Simulation summary

compound; symmetry; case; theory; remark; result; expt.
silicon containing 10^17.9 boron atoms per cm³ and grown at 750 °C; -; -; VASP (PBEsol); in holes, at the solubility limit; log10 of the doping limit per cm³ 19.32; -
half-Heusler PbAuLa; -; (110)-oriented surface; r²SCAN; -; surface energy 1.03 J/m²; -
Ru2PaCa; No. 225; (110)-oriented surface; r²SCAN; -; work function 3.18 eV; -
NiBaP; No. 62; (100)-oriented surface, spin-restricted; r²SCAN; -; work function 2.94 eV; -
CCH|Ge1Si1|H at +0.5% strain with 11×10¹² electrons per cm²; -; -; Quantum ESPRESSO (PBE, charged gate); -; Stark shift of the gap 49 meV; -
CuMnBaP2; No. 119; -; r2SCAN+rVV10; -; net moment 0.80 μB per atom; -
TlAg3Te2; C2/m; -; r2SCAN+rVV10; -; "density 8.24 g/cm³; energy above competing phases 3 meV/atom; cohesive energy 2.97 eV/atom"; -
NV⁻ in diamond at (+2, +2, −2)% strain; -; -; r2SCAN energies of spin-polarised determinants; -; zero-spin state above the triplet 0.26 eV; -
BaMg2Si2; I4/mmm; (101) surface; r²SCAN; -; surface energy 0.87 J/m²; -
catangasite (Ca3Ga3TaSi2O14); -; -; r²SCAN; -; volume 12.3 Å³ per atom; volume = 12.34 Å³/atom (293 K, diffraction)
LaCo2Ge2; I4/mmm; -; GGA-PBE; -; net moment 0.00 μB per atom; -
Ga2Ni3Sr5O14; No. 5; element: O, temperature: 1200, vacancies: 2; PET-MAD corrected by r2SCAN, by classical dynamics; -; "log10 of O's tracer diffusion coefficient (or its upper limit) at 1200 K with 2% of its sites empty, in dynamics under a potential corrected by DFT -5.89 cm²/s; log10 of O's ionic conductivity (or its upper limit) at 1200 K with 2% of its sites empty, in dynamics under a potential corrected by DFT -0.17 S/cm; activation energy of O's diffusion with 2% of its sites empty, in dynamics under a potential corrected by DFT 0.23 eV"; -
HgRa2P2; No. 72; -; HSE; -; computed band gap 1.29 eV; -
RuOs3B4; P-6m2; -; r²SCAN; -; "density 14.47 g/cm³; energy above competing phases -2 meV/atom; cohesive energy 7.22 eV/atom; states at Fermi level 0.24 per eV per atom"; -
Ag–Ge(110) contact with 3 ML of BeTe inserted at the interface; -; -; GGA-PBEsol; -; work of separation 1.06 J/m²; -
Mo5As4; No. 87; (110)-oriented surface; RPBE; -; adsorption energy of H by RPBE 0.11 eV; -